Calculated properties

ordered Ga0.2Al0.8As (space group R3m, No. 160), at the lattice parameters of GaAl4P5
functional: HSE
computed Eg (direct): 2.776 eV

WReTe4 (space group P-6m2, No. 187)
functional: rev-vdW-DF2
cell volume per atom: 25.7 A^3/atom

Ag5In4Sn (space group Cm), +2% biaxial strain in the (010) plane
functional: PBEsol+D3
electronic DOS in a window of about ±0.2 eV centered on the Fermi energy: 0.335 states/eV per atom

Cu5CoSn2 (space group Pmm2), at 2.5 GPa
functional: GGA-PBE
cell volume per atom: 13.9 A^3/atom

ordered NiGe0.5Si0.5 (space group Pmc2_1, No. 26)
functional: GGA-PBE
enthalpy of formation: -0.38 eV per atom

α-V2O5 (space group Pmmn, No. 59), (100) biaxial strain, ε = -1.5%
functional: SevenNet-0 (machine-learned potential)
remark: doubtful: it relaxed to a cell whose proportions differ from the given one's by over 8%
strain energy: 1.199 meV per atom
average in-plane stress (σxx + σyy)/2 (tensile > 0): -0.910 GPa

ordered Hf1.5Zr1.5O (space group C2, No. 5)
functional: r²SCAN
remark: doubtful: it includes the strain energy of another functional's geometry
enthalpy of formation: -1.52 eV per atom

MgCdSn2O6 (space group R3, No. 146), at a pressure of 3 GPa
functional: HSE06@PBE
computed Eg (direct): 3.321 eV

CoIr2Si6 (space group P-3m1, No. 164)
functional: MACE-MPA-0 (machine-learned potential)
remark: without LO-TO splitting
highest phonon wavenumber at q = 0 (without LO–TO splitting): 356 cm⁻¹

PbTl2GeTe2, sheet, +2.4% uniaxial strain along a shortest lattice vector, other dimensions held
functional: GGA-PBE
remark: doubtful
electronic DOS in a window of about ±0.2 eV centered on the Fermi energy: 0.065 states/eV per atom

AuAg2Cd (space group Fm-3m, No. 225)
functional: vdW-DF-cx
cell volume per atom: 17.5 A^3/atom

MoCo2B4 (space group Immm, No. 71)
functional: GGA-PBE
a: 3.024 Å
unit-cell parameter b: 3.066 Å
cell length c: 12.44 Å
ρ: 7.402 g/cc
mean NN distance: 1.936 Å
shortest B–neighbor distance in the first coordination shell: 1.789 Å
lab value: a = 3.018, b = 3.079, c = 12.57 Å (diffraction, on the paper's own axes)

Hf3GeO8 (space group C2/m, No. 12)
functional: MACE-MPA-0 (machine-learned potential)
cell volume per atom: 11.9 A^3/atom

rock-salt ZrN (space group Fm-3m)
functional: PW91
electronic DOS in a window of about ±0.2 eV centered on the Fermi energy: 0.340 states/eV per atom
Fermi velocity averaged over the Fermi surface: 10.03 10⁵ m/s
modulus of rigidity (Hill average): 150.6 GPa
modulus of elasticity (Hill average): 376.5 GPa
C11: 533.7 GPa
C12: 109.8 GPa
lab value: shear modulus 159 GPa (NaCl type), Young's modulus 510 GPa (fcc), C11 471 GPa (295 K, neutron scattering), C12 88 GPa (295 K, neutron scattering)

RbCdSb (space group P4/nmm, No. 129)
functional: vdW-DF-cx
lowest zone-centre optic mode frequency (negative when imaginary): 39.71 cm⁻¹

Na3FeTi7O17 (space group Cm, No. 8)
functional: PBE+U
a: 15.27 Å
unit-cell parameter b: 3.771 Å
cell length c: 12.27 Å
conventional-cell β: 95.70 deg